First-principles data

Task: estimate the PBE result for B31 RhGe (remark: doubtful: it includes the strain energy of another functional's geometry).
Answer: ΔE_f -0.47 eV atom⁻¹
As measured, it has a formation enthalpy of -113.8 kJ/mol (direct synthesis calorimetry).

Q: What does LDA give for the gallium bismuth antimonide Ga4BiSb3 in #107?
A: The ΔE_f is 0.05 eV atom⁻¹.

Q: What does r2SCAN give for AuCd-type MoIr?
A: The ΔE_f is -0.35 eV atom⁻¹.

Q: What does SevenNet-0 (machine-learned potential) give for the yttrium scandium aluminum nitride YSc2Al2N5 in #12?
A: The ΔE_f is -1.49 eV atom⁻¹.